DFT results

Formula; Space group; System; Theory; Result; experiment
Rb2PbSnF6; P4/mmm; -; DFT (r2SCAN); mean electron mass 0.45 electron masses; -
ZnSnO3; R32; +2.4% biaxial strain in the (0001) plane, other dimensions held; HSE06@PBE; theoretical smallest direct gap 2.561 eV; unstrained ZnSnO3 (R-3): optical gap = 3.7 eV (at an unstated temperature, by optical absorption)